Computed values

Q: What does r2SCAN-L give for orthorhombic Al₂BaB₂O₇ (Cmcm, #63)?
A: The calculated minimum direct band gap is 5.686 eV.
When Al2BaB2O7 (R32) is measured, the optical gap is 6.19 eV.

Q: What does PET-OMat-S (machine-learned potential) give for La4Zr3TiBi2Sb2 (C2)?
A: The bulk modulus is 66 GPa.

Task: estimate the MACE-MPA-0+D3(BJ) (machine-learned potential) result for trigonal InHgTeI (P3m1, #156).
Answer: bulk modulus 17 GPa

Task: estimate the r2SCAN result for tetragonal Ni₉Fe₂Cr (P4/mmm, #123).
Answer: calculated E_gap 0.00 eV

Task: estimate the r2SCAN result for monoclinic Pt₂Ni₂Rh (C2/m, #12).
Answer: formation energy -0.07 eV/atom

Task: estimate the evGW0@r2SCAN result for InSc2Al4N7 (R3m) (-2% biaxial strain in the (0001) plane).
Answer: calculated minimum direct band gap 2.699 eV

Task: estimate the PET-OMAD-S (machine-learned potential) result for monoclinic ordered Ta₀.₅Nb₀.₅C (C2/m, #12) (R3̄m configuration).
Answer: energy relative to the Cm ordering 0.034 meV/atom

Task: estimate the r2SCAN result for Si2H4O2SSe (Pc) (remark: doubtful: it includes the strain energy of another functional's geometry).
Answer: formation energy -0.48 eV/atom

Q: What does r2SCAN+D4 give for monoclinic CH₇N₇O₄ (Pc, #7) (-3% (001) biaxial strain)?
A: The average volume per atom is 8.8 Å³/atom.
In experiments on unstrained CH7N7O4 (Pc), the volume is 9.59 Å³/atom (293 K, diffraction).

Q: What does HISS give for orthorhombic Ag₂BaSiS₃Se (Cmc2₁, #36)?
A: The calculated E_gap is 2.33 eV.

Task: estimate the PBEsol result for hexagonal Ag₃RuNb₂ (P6₃/mmc, #194).
Answer: density of states within about 0.4 eV of the Fermi energy 1.052 states/eV per atom, shear modulus (VRH average) 47.38 GPa, Young's modulus (Voigt–Reuss–Hill average) 130.2 GPa, C11 271.2 GPa, C12 192.0 GPa and C13 103.5 GPa

Task: estimate the r2SCAN+D3(BJ) result for triclinic C₁₈H₁₂N₄ (P1̄, #2) (under 0.5 GPa).
Answer: maximum first-shell bond length around carbon 1.440 angstrom and (V − V0)/V0 -4.035 %

Task: estimate the PBEsol result for tetragonal Pt₃V₅ (P4̄m2, #115).
Answer: average volume per atom 13.7 Å³/atom

Task: estimate the PET-OMat-S (machine-learned potential) result for monoclinic ordered Ga₀.₅Al₀.₅As₀.₁₂₅P₀.₁₂₅Sb₀.₇₅ (Cm, #8) (under 3 GPa).
Answer: average volume per atom 26.8 Å³/atom

Q: What does r2SCAN give for rhombohedral Bi₂Sn₂Ca (R3̄m, #166) (-1% (101̄0) biaxial strain)?
A: The strain along the (101̄0) plane normal is 0.659 %.

Task: estimate the HSE06 result for tetragonal ScCuMg₂S₄ (I4̄2m, #121).
Answer: average electron effective mass 0.89 m_e

Q: What does r2SCAN give for orthorhombic Ag₂Te₂O₇ (Imma, #74) (+1.5% (001) biaxial strain) (remark: doubtful)?
A: The E_strain is 3.797 meV/atom.

Task: estimate the QSGW result for trigonal ordered In₀.₅Al₀.₅Sb₀.₅As₀.₅ (P3m1, #156).
Answer: calculated E_gap 0.94 eV

Task: estimate the LDA result for CdSnO3 (R-3) (R-3 order with 62% unlike pairs) (remark: doubtful: it includes the strain energy of another functional's geometry).
Answer: formation energy -1.61 eV/atom

Q: What does r2SCAN give for orthorhombic MoTaO₅ (Pmma, #51)?
A: The theoretical density is 6.880 g cm⁻³, the average nearest-neighbor distance ⟨dNN⟩ is 1.902 angstrom, the cell length a is 7.411 angstrom, the b-axis lattice constant is 3.814 angstrom, the c is 6.096 angstrom and the ⟨dNN⟩ (Ta site, 6-fold coordination) is 1.968 angstrom.

Task: estimate the r2SCAN result for tetragonal Mo₈Nb (I4/mmm, #139) (+0.5% (001) biaxial strain).
Answer: average volume per atom 16.0 Å³/atom

Task: estimate the r2SCAN result for Mo2GaC MAX phase (P63/mmc) (+6.75% shear strain between [1-100] and [11-20]).
Answer: density of states within about 0.2 eV of the Fermi energy 0.556 states/eV per atom, E_strain 19.18 meV/atom and shear stress τ 6.849 GPa

Task: estimate the PBEsol result for orthorhombic Sn₂Cu₃Co₃ (Amm2, #38).
Answer: density of states within about 0.2 eV of the Fermi energy 0.932 states/eV per atom, spin polarisation of the electronic states near the Fermi level -37.14 % and largest local spin magnetic moment μ_spin 0.897 Bohr magnetons

Task: estimate the HSE06+D3(BJ) result for monoclinic C₈H₁₈N₂Te₄ (C2/m, #12) (+1.5% (100) biaxial strain).
Answer: calculated E_gap 1.31 eV

Q: What does PBEsol give for orthorhombic Rb₂GeSb₂ (Ibam, #72)?
A: The direction-averaged hole mass mh (harmonic mean) is 0.566 m_e, the shear modulus (VRH average) is 5.96 GPa, the Young's modulus (Voigt–Reuss–Hill average) is 15.90 GPa, the polycrystalline Poisson's ratio ν (Hill average) is 0.335 and the longitudinal wave velocity of the polycrystalline aggregate is 2.413 km/s.

Q: What does PET-OMat-S (machine-learned potential) give for rhombohedral Ga₂InBSb₄ (R3m, #160)?
A: The C44 is 21.12 GPa, the polycrystalline Poisson's ratio ν (Hill average) is 0.287, the empirically estimated Vickers hardness is 3.592 GPa, the longitudinal wave velocity of the polycrystalline aggregate is 3.817 km/s, the aggregate shear-wave velocity VS is 2.084 km/s and the θD from elastic constants is 226.6 K.

Task: estimate the HSE06 result for trigonal HgZn₅Se₃Te₃ (P3m1, #156).
Answer: calculated E_gap 1.17 eV

Q: What does PBEsol give for orthorhombic HfTeF₂ (Pmmn, #59)?
A: The formation energy is -2.43 eV/atom.

Q: What does rev-vdW-DF2 give for rhombohedral V₂CAs₂ (R3̄m, #166) (-1.5% (0001) biaxial strain)?
A: The E_strain is 6.265 meV/atom and the direction-averaged in-plane stress σip (positive for tension) is -4.255 GPa.

Q: What does PBEsol+SOC give for cubic SiP₂ (Pa3̄, #205) (lattice fixed to that of GeP₂)?
A: The density of states within about 0.4 eV of the Fermi energy is 0.171 states/eV per atom.

Q: What does r2SCAN give for beta-Ta₂N (+1.2% strain applied along the [11̄00] axis)?
A: The calculated E_gap is 0.00 eV.
Experimentally, unstrained Ta2N (phase not stated) has a band gap of 0 eV (metallic, no gap).

Task: estimate the PBEsol result for cubic WTl₂Br₆ (Fm3̄m, #225) (-2% (111) biaxial strain).
Answer: density of states within about 0.2 eV of the Fermi energy 0.950 states/eV per atom, E_strain 3.323 meV/atom and direction-averaged in-plane stress σip (positive for tension) -1.008 GPa